DFT results

We ran PET-OMAD-S (machine-learned potential) on trigonal Ga₂In₄N₃As₃ (P3m1) and found that its elastic constant C44 is 23.09 GPa, its Poisson's ratio (Hill average) is 0.359, its Vickers hardness (empirical estimate) is 3.774 GPa, its longitudinal speed of sound in a polycrystal is 4.319 km/s, its transverse speed of sound in a polycrystal is 2.025 km/s and its elastic Debye temperature is 251.5 K. We ran r2SCAN on chalcopyrite CdGeP2 (I-42d) and found that its elastic constant C44 is 52.92 GPa, its highest zone-centre vibration of the computed cell is 382.9 cm⁻¹, its Poisson's ratio (Hill average) is 0.276, its longitudinal speed of sound in a polycrystal is 5.268 km/s, its transverse speed of sound in a polycrystal is 2.932 km/s and its elastic Debye temperature is 344.4 K. Measurements on it find a Debye temperature of 340 K (chalcopyrite). We ran PBEsol on InGa5As6 (P3m1) and found that its elastic constant C44 is 30.86 GPa, its Poisson's ratio (Hill average) is 0.258, its Vickers hardness (empirical estimate) is 5.690 GPa, its longitudinal speed of sound in a polycrystal is 4.639 km/s, its transverse speed of sound in a polycrystal is 2.651 km/s and its elastic Debye temperature is 305.9 K. When langasite-type Ca₃Al₃Si₂NbO₁₄ is calculated with PBEsol, the elastic constant C44 is 44.11 GPa, the Poisson's ratio (Hill average) is 0.321, the longitudinal speed of sound in a polycrystal is 6.897 km/s, the transverse speed of sound in a polycrystal is 3.539 km/s and the elastic Debye temperature is 519.0 K. We ran HSE06 on hexagonal La₂Cu₂GeSn (P6̄m2) and found that its elastic constant C44 is 48.38 GPa, its Poisson's ratio (Hill average) is 0.240, its longitudinal speed of sound in a polycrystal is 4.398 km/s, its transverse speed of sound in a polycrystal is 2.571 km/s and its elastic Debye temperature is 295.4 K. We ran PET-MAD-S 1.6 (machine-learned potential) on tetragonal Cd₄PbSeTe₄ (I4/mmm) and found that its elastic constant C44 is 20.25 GPa, its Poisson's ratio (Hill average) is 0.288, its longitudinal speed of sound in a polycrystal is 3.330 km/s, its transverse speed of sound in a polycrystal is 1.818 km/s and its elastic Debye temperature is 197.8 K. When rhombohedral AlGa₃In₃Sb₇ (R3m) is calculated with SevenNet-l3i5 (machine-learned potential), the elastic constant C44 is 12.81 GPa, the Poisson's ratio (Hill average) is 0.300, the Vickers hardness (empirical estimate) is 2.252 GPa, the longitudinal speed of sound in a polycrystal is 3.180 km/s, the transverse speed of sound in a polycrystal is 1.698 km/s and the elastic Debye temperature is 176.3 K. We ran MACE-MPA-0 (machine-learned potential) on rhombohedral Ga₃AlFe₂O₈ (R3̄m) (remark: not the ground state) and found that its elastic constant C44 is 49.01 GPa, its Poisson's ratio (Hill average) is 0.353, its longitudinal speed of sound in a polycrystal is 6.815 km/s, its transverse speed of sound in a polycrystal is 3.249 km/s and its elastic Debye temperature is 491.3 K. We ran PET-OMat-S (machine-learned potential) on TiTaCN (P31m) and found that its elastic constant C44 is 113.2 GPa, its Poisson's ratio (Hill average) is 0.289, its longitudinal speed of sound in a polycrystal is 6.377 km/s, its transverse speed of sound in a polycrystal is 3.474 km/s and its elastic Debye temperature is 511.1 K. When MoPtAl2 (P4/mmm) is calculated with PBEsol (remark: doubtful: differences from other cells or methods may come from unequal k-meshes, smearings or other settings), the elastic constant C44 is 114.7 GPa. When rhombohedral NbIn₂LiO₆ (R3) is calculated with SevenNet-0+D3(BJ) (machine-learned potential), the elastic constant C44 is 33.26 GPa, the Poisson's ratio (Hill average) is 0.304, the longitudinal speed of sound in a polycrystal is 4.809 km/s, the transverse speed of sound in a polycrystal is 2.552 km/s and the elastic Debye temperature is 368.9 K. We ran PET-OMat-S (machine-learned potential) on tetragonal ZnIr₂Zr (P4/mmm) and found that its elastic constant C44 is 85.89 GPa, its Poisson's ratio (Hill average) is 0.322, its longitudinal speed of sound in a polycrystal is 4.641 km/s, its transverse speed of sound in a polycrystal is 2.378 km/s and its elastic Debye temperature is 315.8 K. When trigonal LaNaTe₂ (P3̄m1) is calculated with PET-OMat-S (machine-learned potential), the elastic constant C44 is 9.44 GPa, the Poisson's ratio (Hill average) is 0.281, the longitudinal speed of sound in a polycrystal is 2.967 km/s, the transverse speed of sound in a polycrystal is 1.637 km/s and the elastic Debye temperature is 164.8 K. We ran PET-OMAD-S (machine-learned potential) on rhombohedral YIn₂Sc₂N₅ (R3̄m) and found that its elastic constant C44 is 100.4 GPa, its Poisson's ratio (Hill average) is 0.243, its longitudinal speed of sound in a polycrystal is 7.108 km/s, its transverse speed of sound in a polycrystal is 4.143 km/s and its elastic Debye temperature is 592.2 K. We ran SevenNet-l3i5 (machine-learned potential) on tetragonal Na₅PS (P4/mmm) and found that its elastic constant C44 is 21.13 GPa, its Poisson's ratio (Hill average) is 0.241, its longitudinal speed of sound in a polycrystal is 5.112 km/s, its transverse speed of sound in a polycrystal is 2.985 km/s and its elastic Debye temperature is 350.6 K. We ran PET-OMat-S (machine-learned potential) on Sr2AuAl (R3m) and found that its elastic constant C44 is 6.42 GPa, its Poisson's ratio (Hill average) is 0.303, its longitudinal speed of sound in a polycrystal is 2.574 km/s, its transverse speed of sound in a polycrystal is 1.368 km/s and its elastic Debye temperature is 138.2 K. When rhombohedral MgPb₄S₅ (R3̄m) is calculated with PET-MAD-S 1.6 (machine-learned potential), the elastic constant C44 is 41.19 GPa, the Poisson's ratio (Hill average) is 0.300, the longitudinal speed of sound in a polycrystal is 3.764 km/s, the transverse speed of sound in a polycrystal is 2.010 km/s and the elastic Debye temperature is 229.0 K. When YSc2Ga2N5 (R-3m) is calculated with PET-OMAD-S (machine-learned potential), the elastic constant C44 is 68.82 GPa, the Poisson's ratio (Hill average) is 0.322, the longitudinal speed of sound in a polycrystal is 7.114 km/s, the transverse speed of sound in a polycrystal is 3.649 km/s and the elastic Debye temperature is 546.3 K. When cubic InPdLi₂ (F4̄3m) is calculated with PBEsol, the elastic constant C44 is 43.68 GPa and the Poisson's ratio (Hill average) is 0.352. When ZrNi2Si2 (I4/mmm) is calculated with PET-OMAD-S (machine-learned potential), the elastic constant C44 is 89.98 GPa, the Poisson's ratio (Hill average) is 0.324, the longitudinal speed of sound in a polycrystal is 6.258 km/s, the transverse speed of sound in a polycrystal is 3.196 km/s and the elastic Debye temperature is 448.6 K. We ran PET-OMat-S (machine-learned potential) on hexagonal BiInCu (P6₃mc) and found that its elastic constant C44 is 17.21 GPa, its Poisson's ratio (Hill average) is 0.373, its longitudinal speed of sound in a polycrystal is 2.843 km/s, its transverse speed of sound in a polycrystal is 1.278 km/s and its elastic Debye temperature is 147.3 K. We ran HISS on SrCuO6I (P312) and found that its elastic constant C44 is 45.94 GPa, its largest spin moment on one atom is 1.154 μB, its Poisson's ratio (Hill average) is 0.285, its longitudinal speed of sound in a polycrystal is 5.885 km/s, its transverse speed of sound in a polycrystal is 3.226 km/s and its elastic Debye temperature is 451.8 K. When rhombohedral LuLaS₂ (R3m) is calculated with PET-OMat-S (machine-learned potential), the elastic constant C44 is 64.58 GPa, the Poisson's ratio (Hill average) is 0.250, the longitudinal speed of sound in a polycrystal is 4.649 km/s, the transverse speed of sound in a polycrystal is 2.683 km/s and the elastic Debye temperature is 313.3 K. We ran HSE06 on tetragonal ZnGa₂In (P4/mmm) (remark: doubtful: it relaxed to a cell whose proportions differ from the given one's by over 8%) and found that its elastic constant C44 is 4.69 GPa. We ran r2SCAN on trigonal Ge₂CdS₂Te (P3m1) and found that its elastic constant C44 is -10.34 GPa. When hexagonal AlTaTi₆C₄ (P6̄m2) is calculated with PET-MAD-S 1.6 (machine-learned potential), the elastic constant C44 is 61.97 GPa, the Poisson's ratio (Hill average) is 0.284, the longitudinal speed of sound in a polycrystal is 6.910 km/s, the transverse speed of sound in a polycrystal is 3.798 km/s and the elastic Debye temperature is 537.5 K. When low cristobalite (SiO₂) is calculated with PBEsol, the elastic constant C44 is 71.08 GPa, the Poisson's ratio (Hill average) is -0.231, the longitudinal speed of sound in a polycrystal is 5.486 km/s, the transverse speed of sound in a polycrystal is 4.228 km/s and the elastic Debye temperature is 546.2 K. Measurements on it find a C44 of 67.2 GPa (single crystal, Brillouin scattering), a Poisson's ratio of -0.166 (low cristobalite) and a Debye temperature of 475 K (cristobalite, low-temperature limit). Measurements on SiO2 (amorphous) find a transverse speed of sound of 3.77 km/s. Measurements on SiO2 (amorphous, fused quartz) find a longitudinal speed of sound of 5970 m/s (ultrasound). We ran SevenNet-l3i5+D3(BJ) (machine-learned potential) on tetragonal GaSc₇N₈ (I4/mmm) and found that its elastic constant C44 is 141.9 GPa, its Poisson's ratio (Hill average) is 0.230, its longitudinal speed of sound in a polycrystal is 9.220 km/s, its transverse speed of sound in a polycrystal is 5.460 km/s and its elastic Debye temperature is 807.8 K. When rhombohedral Sn₄GeTe₅ (R3̄m) is calculated with r2SCAN, the elastic constant C44 is 50.11 GPa, the Poisson's ratio (Hill average) is 0.208, the longitudinal speed of sound in a polycrystal is 3.760 km/s, the transverse speed of sound in a polycrystal is 2.283 km/s and the elastic Debye temperature is 238.7 K. In experiments on Sn0.8Ge0.2Te (alloy, NaCl type, Fm-3m), the Debye temperature is 130 K (powder, effective value for Sn atoms, cubic phase, p-type, Mössbauer recoilless fraction). When rhombohedral Hg₃Mg₂SeTe₄ (R3m) is calculated with MACE-MPA-0 (machine-learned potential), the elastic constant C44 is 10.57 GPa, the Poisson's ratio (Hill average) is 0.332, the longitudinal speed of sound in a polycrystal is 2.988 km/s, the transverse speed of sound in a polycrystal is 1.497 km/s and the elastic Debye temperature is 153.0 K. When ilmenite-type SnMgO₃ is calculated with PBEsol, the elastic constant C44 is 72.21 GPa, the highest zone-centre vibration of the computed cell is 615.5 cm⁻¹, the Poisson's ratio (Hill average) is 0.280, the longitudinal speed of sound in a polycrystal is 6.782 km/s, the transverse speed of sound in a polycrystal is 3.751 km/s and the elastic Debye temperature is 553.7 K. We ran PET-OMat-S (machine-learned potential) on TaMoSiC3 (P3m1) and found that its elastic constant C44 is 34.96 GPa, its Poisson's ratio (Hill average) is 0.360, its longitudinal speed of sound in a polycrystal is 6.104 km/s, its transverse speed of sound in a polycrystal is 2.851 km/s and its elastic Debye temperature is 411.2 K.